1. MoCu [P4/mmm], (110) surface, 3.6 Å film: HSE work function φ 4.3 eV
2. trigonal Ag2BiPSr2 (11-20) surface [P3m1], 4.6 Å film: HISS computed band gap 1.3 eV
3. tetragonal MgRh5Ti4 (1 1 0) surface [P4/mmm], 8.8 Å film: HSE work function φ 4.4 eV
4. monoclinic O8W2Zr [C2/m]: rSCAN median optical transition energy 7.088 eV
5. orthorhombic CsF7Sc2 [Cmmm], F(i)×, 30-atom cell, from the pure elements: MS-PBEl (remark: doubtful: it includes the strain energy of another functional's geometry) ΔEf 0.5 eV
6. tetragonal ordered Mg0.5Zn0.5O [I-42d], Mn(Zn), under +0.75% of biaxial strain in the (001) plane, 1 in 8: DD-RSH-CAM computed E_LUMO − E_HOMO 4.478 eV, total magnetic moment per cell 5 Bohr magnetons, largest local spin magnetic moment μ_spin 4.607 Bohr magnetons
7. Zn8S3Te5 [Pm], neutral Zn vacancy (site 7 of 8), 32-atom cell, from the pure elements: GGA-PBEsol ΔEf 2.1 eV
8. monoclinic Al3C3Hf4Ti2 [C2/c], N(C) (site 2 of 2), 1 in 6: HSE average DOS within approximately ±0.4 eV of the Fermi level 0.261 states/eV per atom
9. rhombohedral Al2Mo3Ti3 [R32]: SevenNet-0 (machine-learned potential) minimum optical phonon frequency ω_min at the Γ point (imaginary modes negative) 109.3 cm-1
10. monoclinic MnS4Ti2 [C2/m]: GGA-PBEsol computed band gap 0.0 eV
11. ilmenite-type O3SiZn, Pb(Zn), 1 in 14: HSE computed largest energy gap near the Fermi level 3.862 eV, computed E_LUMO − E_HOMO 3.862 eV
12. trigonal BPt2Sr [P3_212], Ga(B), 1 in 9: r²SCAN+SOC (remark: doubtful: it includes the strain energy of another functional's geometry) substitution energy E_sub -0.3 eV
13. Ni [Fm-3m]: r²SCAN net magnetic moment μ 0.7 μB per atom; vs observed: saturation moment per atom 0.61 μB (fcc, 0 K)
14. tetragonal MgPd2Sc3 (1 1 0) surface [P4/mmm], 4.7 Å film: r²SCAN+D3(BJ)-ATM γ_surf 1.4 J/m²
15. hexagonal Mg15Y [P-6m2], Cu(Mg) (site 1 of 5), 1 in 45: GGA-PBEsol substitution energy E_sub 0.5 eV
16. monoclinic CuMnSrTe3 (0 1 0) surface [P2_1/m], 4.1 Å film: r²SCAN net magnetic moment μ 0.7 μB per atom
17. trigonal ordered Ga0.5Al0.5Te0.5Se0.5 [P3m1], Se(Ga)× (next to 1 Al and 3 Te), 48-atom cell, from the pure elements: HSE06+D3(BJ) (remark: doubtful: it includes the strain energy of another functional's geometry) ΔEf 1.9 eV
18. tetragonal Cu2Si2U [P4/nmm]: GGA-PBEsol average DOS within approximately ±0.4 eV of the Fermi level 1.341 states/eV per atom, spin polarization around the Fermi energy 71.27 %, largest local spin magnetic moment μ_spin 1.883 Bohr magnetons; vs observed: Cu2Si2U (I4/mmm): ordered moment 2 μB (for U, neutron powder diffraction)
19. rhombohedral BrN7Zr6 [R3], middle pair: GGA-PBEsol (remark: doubtful: the cells may differ in a second way, such as a distortion that only some of them made, so their differences needn't come from the stated change) pair association energy (negative favors association) -3.113 eV
20. tetragonal CoFe3 [P4/nmm]: GGA-PBEsol minimum optical phonon frequency ω_min at the Γ point (imaginary modes negative) 114.7 cm-1
21. orthorhombic CaCl3K [Cmcm]: GGA-PBEsol computed largest energy gap near the Fermi level 5.252 eV, computed E_LUMO − E_HOMO 5.252 eV
22. orthorhombic RuZr [Cmcm]: HSE average DOS within approximately ±0.4 eV of the Fermi level 0.420 states/eV per atom
23. monoclinic FeNi4Pd (1 0 0) surface [C2/m], 15.1 Å film: r²SCAN γ_surf 2.4 J/m²
24. tetragonal InLa2NSr [P4/mmm], V(N)×, 30-atom cell: r²SCAN average DOS within approximately ±0.4 eV of the Fermi level 0.555 states/eV per atom